Calculated properties

formula & space group & case & experiment & theory & E$_f$ [eV/atom] \\
\hline
NaAlSiO$_4$ & I-4 & - & NaAlSiO4 (nepheline, P63): formation enthalpy -2092.1 kJ/mol, or -3.0976 eV/atom (298.15 K) & PBEsol & -2.8 \\
Ba$_2$PdTiO$_6$ & Fm-3m & - & - & r²SCAN & -2.5 \\
AcGaO & R-3m & - & - & r²SCAN+rVV10 & -2.3 \\
NaCdBi & Pnma & - & - & r²SCAN+rVV10 & -0.3 \\
Rb$_3$YF$_6$ & I4/mmm & - & - & HSE06 & -3.4 \\
Be$_2$(NO$_2$)F$_5$ & C2 & - & - & optB86b-vdW & -2.2 \\
CaIn$_7$Sn & Cmmm & - & - & r²SCAN & -0.2 \\
HgTl$_3$Bi & Imm2 & - & - & r²SCAN+rVV10 & 0.0 \\
K3Cd2F7 & Cmc21 & - & - & r²SCAN & -2.7 \\
LiH (lithium hydride) & Fm-3m & - & formation enthalpy -90.54 kJ/mol (powder, 298.15 K, National Bureau of Standards evaluation of thermochemical measurements) & vdW-DF-cx & -0.4 \\
GeSb$_2$O$_5$ & C2/c & - & - & PBEsol & -1.4 \\
Zr$_2$MoCd & P4/mmm & - & - & r²SCAN+rVV10 & -0.1 \\
MgOsH$_8$ & I-42m & - & - & r²SCAN & 0.0 \\
K$_2$HgF$_4$ & I4/mmm & - & - & r²SCAN+rVV10 & -2.4 \\
Mg$_2$AgAu & Fm-3m & - & - & r²SCAN & -0.4 \\
TiAu2Zn & P4/mmm & no spin & - & r²SCAN & -0.2 \\
LiBeBr3 & C2221 & - & - & r²SCAN+rVV10 & -1.4 \\
Cs2Pt3Se4 & Fmmm & - & - & r²SCAN+rVV10 & -0.8 \\
ZrNiAs & Pnma & - & - & r²SCAN & -1.0 \\
Mg$_2$PbBi$_2$ & P-3m1 & - & - & r²SCAN+rVV10 & -0.2 \\
Tl$_2$InTaS$_4$ & I-42m & - & - & r²SCAN+rVV10 & -0.7 \\
InGa$_2$Al$_2$Sb$_5$ & R3m & - & - & r²SCAN+rVV10 & -0.2 \\
Rh$_2$CdIn & P4/mmm & - & - & r²SCAN & -0.4 \\
Li$_2$BaCdAs$_2$ & P2$_1$/c & - & - & r²SCAN+rVV10 & -0.9 \\
Sm$_3$Ga$_5$HfO$_{14}$ & P1 & - & - & r²SCAN & -2.8 \\
Y$_2$TeI & R-3m & - & - & r²SCAN+rVV10 & -1.1 \\
LiCaBi & Pnma & - & - & r²SCAN+rVV10 & -1.0 \\
Zr$_6$PdPb$_2$ & P-62m & - & - & PBEsol & -0.3 \\
K$_2$BaNi$_2$P$_2$ & C2/m & - & - & r²SCAN+rVV10 & -0.6 \\
RbKCu$_2$H$_4$ & C2 & - & - & r²SCAN & -0.2 \\
LaPd$_2$Pt & P4/mmm & - & - & r²SCAN+rVV10 & -0.9 \\
cubic Laves phase HoAl$_2$ & - & - & - & r²SCAN & -0.6 \\